| formula | symmetry | theory | result | lab value |
|---|---|---|---|---|
| In4SbP3 | I-42m | HSE06 | calculated direct band gap 0.95 eV; calculated band gap with SOC 0.85 eV | - |
| rhombohedral strontium orthovanadate | R-3c | HSE06 | calculated direct band gap 5.37 eV | Sr3V2O8 (R-3m): band gap = 3.45 eV (powder, 295 K, UV-visible diffuse reflectance) |